Simulation summary

Task: estimate the MACE-MPA-0 (machine-learned potential) result for CeIrGa3 (Fmm2).
Answer: cell volume per atom 19.4 Å³ per atom

Task: estimate the PBEsol result for Ba3Zn2 (P-3m1).
Answer: cell volume per atom 37.9 Å³ per atom

Q: What does r2SCAN+D3(BJ) give for LaRu2Si2N (I4/mmm)?
A: The cell volume per atom is 15.9 Å³ per atom.

Task: estimate the r2SCAN+SOC result for Hf4Si2CN (P-3m1).
Answer: cell volume per atom 15.1 Å³ per atom

Task: estimate the WC result for NbW4Mo (C2/m) (-1.5% strain applied along the [010] axis).
Answer: cell volume per atom 15.9 Å³ per atom

Q: What does PET-OMAD-S (machine-learned potential) give for ScTiRh (P4/nmm)?
A: The cell volume per atom is 17.0 Å³ per atom.

Task: estimate the PBEsol result for Mg2CdZnO4 (P-4m2) (-0.5% uniaxial strain along [001]).
Answer: cell volume per atom 12.8 Å³ per atom

Task: estimate the OFR2 result for Hf5Si (R32).
Answer: cell volume per atom 20.1 Å³ per atom

Q: What does r2SCAN+D3(BJ) give for Si2STe2Se (Cm)?
A: The cell volume per atom is 31.2 Å³ per atom.

Q: What does r²SCAN give for C2V3Mo (P-3m1)?
A: The cell volume per atom is 11.2 Å³ per atom.

Q: What does r2SCAN+SOC give for Y2ZnSi (Amm2)?
A: The cell volume per atom is 22.9 Å³ per atom.

Task: estimate the PBE0 result for LiAg2NbSeS3 (Cm).
Answer: cell volume per atom 28.8 Å³ per atom

Task: estimate the SevenNet-0 (machine-learned potential) result for Ag3SF (R3).
Answer: cell volume per atom 20.1 Å³ per atom

Q: What does PET-OMat-S (machine-learned potential) give for WPtRh (P4/nmm)?
A: The cell volume per atom is 15.3 Å³ per atom.

Task: estimate the PBEsol result for NbAs (P4/nmm).
Answer: cell volume per atom 16.8 Å³ per atom
In experiments on NbAs (I41md), the volume is 17.39 Å³/atom (diffraction).

Task: estimate the PBEsol result for CaPd2Sn (R-3m).
Answer: cell volume per atom 20.4 Å³ per atom